Computed values

Compound	Space group	Case	Functional	Remark	Result	measured
Ta<sub>2</sub>Mo<sub>2</sub>SeTe<sub>7</sub>	Pm	-	optB88-vdW	-	near-Fermi-level density of states (DOS, window half-width ≈ 0.4 eV) 0.467 states/eV per atom	-
La<sub>4</sub>PdCuO<sub>8</sub>	C2/m	-	GGA-PBE	-	near-Fermi-level density of states (DOS, window half-width ≈ 0.4 eV) 0.219 states/eV per atom	-
half-Heusler MnPdSb	F-43m	ferromagnetic (001) planes stacked antiferromagnetically	GGA-PBE	-	near-Fermi-level density of states (DOS, window half-width ≈ 0.4 eV) 0.462 states/eV per atom; maximum atom-resolved spin moment 4.000 μB; ΔE vs. FM start 121.3 meV per Mn atom	MnPdSb (F-43m): ordered moment 3.95 μB (for Mn, XMCD sum rules)
W<sub>3</sub>MoGeSi<sub>7</sub>	Cm	ε<sub>biax</sub> = -1.2% in the (001) plane	r2SCAN+rVV10	-	near-Fermi-level density of states (DOS, window half-width ≈ 0.4 eV) 0.103 states/eV per atom	-
Nb3ZrO8	Cmmm	+2.4% biaxial strain in the (010) plane	GGA-PBEsol	doubtful: the average over energy may be far from the value at the Fermi level itself, and can even change the other way	near-Fermi-level density of states (DOS, window half-width ≈ 0.4 eV) 0.816 states/eV per atom	-
NbMo3Se8	Pmm2	-0.75% biaxial strain in the (001) plane	r2SCAN+D3(BJ)	doubtful	near-Fermi-level density of states (DOS, window half-width ≈ 0.4 eV) 0.257 states/eV per atom	-
AuGaTe<sub>2</sub>	P-6m2	-	DFT-LDA	-	near-Fermi-level density of states (DOS, window half-width ≈ 0.4 eV) 0.467 states/eV per atom	-
Pt<sub>3</sub>Al	P4/mbm	-	r²SCAN	-	near-Fermi-level density of states (DOS, window half-width ≈ 0.4 eV) 0.499 states/eV per atom	-
CrTiNbN<sub>3</sub>	P3m1	-	r²SCAN	doubtful	near-Fermi-level density of states (DOS, window half-width ≈ 0.4 eV) 0.789 states/eV per atom	-
Zr<sub>2</sub>Ru<sub>2</sub>AsP	P-6	-	DFT-LDA	-	near-Fermi-level density of states (DOS, window half-width ≈ 0.4 eV) 0.500 states/eV per atom	-
TiSnSe<sub>4</sub>	Imma	-2.25% biaxial (001) strain at constant perpendicular cell length	GGA-PBEsol	-	near-Fermi-level density of states (DOS, window half-width ≈ 0.4 eV) 0.355 states/eV per atom; E<sub>strain</sub> 8.554 meV atom⁻¹; average in-plane stress (tensile positive) -2.421 GPa	-
V12AlSn3	Pmmm	at 5 GPa	r2SCAN+rVV10	doubtful	near-Fermi-level density of states (DOS, window half-width ≈ 0.4 eV) 1.129 states/eV per atom	-
InCuO	Aem2	-	r²SCAN	-	near-Fermi-level density of states (DOS, window half-width ≈ 0.4 eV) 0.164 states/eV per atom	-
CsBiRe2O8	P-3m1	+1.5% biaxial strain in the (0001) plane	DFT-LDA	-	near-Fermi-level density of states (DOS, window half-width ≈ 0.4 eV) 0.467 states/eV per atom	-
L12 Fe<sub>3</sub>Ga	-	ferromagnetic order	PW91	-	near-Fermi-level density of states (DOS, window half-width ≈ 0.4 eV) 0.687 states/eV per atom; spin polarisation of the electronic states near the Fermi level -23.34 %; maximum atom-resolved spin moment 2.302 μB	Fe3Ga (Fm-3m): ordered moment 1.7 μB (for Fe)
WRu<sub>3</sub>O<sub>8</sub>	Pmmm	ε<sub>biax</sub> = -0.5% in the (001) plane	r²SCAN	-	near-Fermi-level density of states (DOS, window half-width ≈ 0.4 eV) 0.664 states/eV per atom; E<sub>strain</sub> 1.248 meV atom⁻¹; average in-plane stress (tensile positive) -3.349 GPa	-
LiFe<sub>2</sub>ZnAs<sub>2</sub>	Pmma	ε<sub>biax</sub> = +1% in the (001) plane	DFT-LDA	-	near-Fermi-level density of states (DOS, window half-width ≈ 0.4 eV) 0.563 states/eV per atom	-
Lu<sub>2</sub>ScIn<sub>9</sub>	P-3m1	ε<sub>biax</sub> = -2.4% in the (11-20) plane	GGA-PBE	-	near-Fermi-level density of states (DOS, window half-width ≈ 0.4 eV) 0.437 states/eV per atom; average in-plane stress (tensile positive) -2.182 GPa	-
Fe2Co3Pt7Ni2	P4mm	-	GGA-PBEsol	-	near-Fermi-level density of states (DOS, window half-width ≈ 0.4 eV) 1.143 states/eV per atom; spin polarisation of the electronic states near the Fermi level -39.54 %; maximum atom-resolved spin moment 2.834 μB	-
FeNbO<sub>2</sub>Se<sub>2</sub>	P2/m	spin-paired calculation	r²SCAN	doubtful	near-Fermi-level density of states (DOS, window half-width ≈ 0.4 eV) 0.678 states/eV per atom	-
ordered Hf<sub>0.375</sub>Ti<sub>0.625</sub>N	Pmmm	-	DFT-LDA	-	near-Fermi-level density of states (DOS, window half-width ≈ 0.4 eV) 0.414 states/eV per atom	-
NbSi<sub>6</sub>C<sub>7</sub>	R3m	ε<sub>biax</sub> = +1% in the (0001) plane	r²SCAN	-	near-Fermi-level density of states (DOS, window half-width ≈ 0.4 eV) 0.157 states/eV per atom; E<sub>strain</sub> 3.734 meV atom⁻¹; average in-plane stress (tensile positive) 5.317 GPa	-
α-Sr2VO4	I4/mmm	-	GGA-PBEsol	-	near-Fermi-level density of states (DOS, window half-width ≈ 0.4 eV) 0.299 states/eV per atom; spin polarisation of the electronic states near the Fermi level 68.38 %; maximum atom-resolved spin moment 0.713 μB	-
Ta3AlC2	P63/mmc	+2% biaxial strain in the (0001) plane	GGA-PBE	-	near-Fermi-level density of states (DOS, window half-width ≈ 0.4 eV) 0.268 states/eV per atom; E<sub>strain</sub> 15.00 meV atom⁻¹; average in-plane stress (tensile positive) 8.111 GPa	-
Ta<sub>3</sub>V<sub>8</sub>W	R3m	+2.4% biaxial (0001) strain at constant perpendicular cell length	LAK	-	near-Fermi-level density of states (DOS, window half-width ≈ 0.4 eV) 0.775 states/eV per atom	-
Nb7Co6	R-3m	+1% uniaxial strain along [0001]	revPBE	-	near-Fermi-level density of states (DOS, window half-width ≈ 0.4 eV) 1.081 states/eV per atom	-
spinel tricobalt tetraselenide	-	-	GGA-PBE	-	near-Fermi-level density of states (DOS, window half-width ≈ 0.4 eV) 0.698 states/eV per atom	-
Lu<sub>2</sub>Ni<sub>12</sub>P<sub>7</sub>	P-6	ε<sub>biax</sub> = +3% in the (0001) plane	GGA-PBEsol	-	near-Fermi-level density of states (DOS, window half-width ≈ 0.4 eV) 0.552 states/eV per atom; E<sub>strain</sub> 18.83 meV atom⁻¹; average in-plane stress (tensile positive) 7.633 GPa	-
filled skutterudite LaFe<sub>4</sub>P<sub>12</sub>	-	-	TPSS	-	near-Fermi-level density of states (DOS, window half-width ≈ 0.4 eV) 0.299 states/eV per atom	-
Cs2YTa2O8	P4/mmm	-	GGA-PBEsol	doubtful	near-Fermi-level density of states (DOS, window half-width ≈ 0.4 eV) 0.379 states/eV per atom	-
MnPt<sub>2</sub>Ni<sub>9</sub>	P-3m1	-	DFT-LDA	-	near-Fermi-level density of states (DOS, window half-width ≈ 0.4 eV) 1.416 states/eV per atom; spin polarisation of the electronic states near the Fermi level -27.13 %; maximum atom-resolved spin moment 3.136 μB	-
TiNbO<sub>4</sub>	P2<sub>1</sub>/c	-	revTPSS	doubtful	near-Fermi-level density of states (DOS, window half-width ≈ 0.4 eV) 0.509 states/eV per atom; spin polarisation of the electronic states near the Fermi level 61.14 %	-